First-principles data

orthorhombic Li3Ti3Ir3SnSi2 (Imm2, #44), (100) plane strained biaxially by +0.75% | DFT-PBEsol (remark: without LO-TO splitting) | ω_max(Γ) 483 cm-1
Sc6AlGaSi4 (C2/m), +0.8% biaxial strain in the (001) plane | DFT (r2SCAN) | DOS within ~0.4 eV of E_F 0.514 states/eV per atom | strain energy 1.874 meV per atom | ⟨σ_∥⟩ (tension positive) 1.948 GPa
tetragonal MgZnSSe (P-4m2, #115), (001) plane strained biaxially by +3% | PET-OMAD-S (machine-learned potential) | volume 22.9 A^3/atom
monoclinic Sr5MgO6 (C2/m, #12) | HLE17 | hole effective mass m_h* harmonically averaged over directions 1.083 mₑ
Pt7Pd (Fm-3m) | TM (remark: doubtful) | DOS within ~0.2 eV of E_F 1.834 states/eV per atom
monoclinic Mg6Ga3SiGe2 (C2, #5) | PET-OMat-S (machine-learned potential) | volume 20.0 A^3/atom
Heusler MnCo2Sn, (001) plane strained biaxially by +1.5% | DFT (r2SCAN) (remark: without LO-TO splitting) | ω_max(Γ) 242 cm-1
LuGeS (P4/nmm) | MACE-MPA-0 (machine-learned potential) | lowest q = 0 optical phonon frequency ν_opt (minus sign if imaginary) 67.58 cm-1
tetragonal SrPtGa2Si (I4mm, #107), cell parameters taken from SrPtAl2Si | DFT (r2SCAN) | mean NN distance 2.625 Å | average Ga-site bond length (8 nearest neighbors) 2.801 Å
H3S2 (P1), at 1.5 GPa | HSE06+BSE | electron–hole binding energy of the lowest direct excitonic state 1.611 eV | lowest bright exciton energy 4.163 eV | refractive index n at 589 nm with electron-hole interaction 2.101
trigonal Mg3Zn5S5Se3 (P3m1, #156) | DFT (LDA) | volume 21.0 A^3/atom
orthorhombic InGaO3 (Pcca, #54) | DFT (r2SCAN) | lowest q = 0 optical phonon frequency ν_opt (minus sign if imaginary) 81.20 cm-1 | ⟨ε_∞⟩ 4.192 | directionally averaged long-wavelength refractive index 2.047
trigonal MoBr6 (P-31m, #162), 1.5 GPa | HSE06+D3(BJ) | calculated min. direct gap 0.560 eV
monoclinic BeHgS2 (Cm, #8) | DFT-PBEsol | volume 18.9 A^3/atom
trigonal Ta4Zr2C3 (P3m1, #156) | DFT (r2SCAN) | DOS within ~0.2 eV of E_F 0.700 states/eV per atom
rhombohedral LaAu2Al (R-3m, #166) | hybrid DFT (HSE06) | elastic tensor component C13 72.80 GPa | elastic tensor component C33 93.31 GPa | elastic tensor component C44 21.08 GPa | Poisson's ratio ν_H in the Hill approximation 0.369 | v_L (polycrystal) 3.433 km/s | transverse wave speed c_T in a polycrystalline solid 1.564 km/s
trigonal Hf2SiS6 (P-31m, #162) | rev-vdW-DF2 (remark: doubtful: two programs disagree under rev-vdW-DF2) | c-axis component of the lattice thermal conductivity tensor at 300 K 1.550 W/m-K
rhombohedral Rb2CdSnCl6 (R-3, #148) | HISS+SOC | volume 30.4 A^3/atom
tetragonal CuHg2GaS4 (I-4, #82) | PET-OMat-S (machine-learned potential) | elastic tensor component C44 34.29 GPa | maximum phonon frequency at Γ (simulation cell) 316.1 cm-1 | Poisson's ratio ν_H in the Hill approximation 0.324 | v_L (polycrystal) 3.904 km/s | transverse wave speed c_T in a polycrystalline solid 1.994 km/s | Debye temperature from elastic constants 235.0 K
NbRhNi (P63/mmc) | hybrid DFT (HSE06) | formation energy from the elements -0.43 eV atom⁻¹
monoclinic La4NiPt3Zn2 (Cm, #8) | DFT-PBEsol | formation energy from the elements -0.77 eV atom⁻¹
trigonal Ag2CrO2 (P-3m1, #164) | hybrid DFT (HSE06) | DOS within ~0.2 eV of E_F 0.215 states/eV per atom | spin polarisation near the Fermi level 75.00 % | maximum local spin moment 2.603 Bohr magnetons
hexagonal SO3 (P6_322, #182) | TM | volume 7.6 A^3/atom [lab value: SO3 (Pna21): volume = 14.34 Å³/atom (diffraction)]
rock-salt ZnO, -1% uniaxial strain parallel to [111] | DFT (r2SCAN) (remark: without LO-TO splitting) | ω_max(Γ) 246 cm-1 [lab value: ZnO (P63mc): highest zone-centre phonon = 552 cm⁻¹ (the silent B1 mode, at 10 K, by inelastic neutron scattering, on a single crystal)]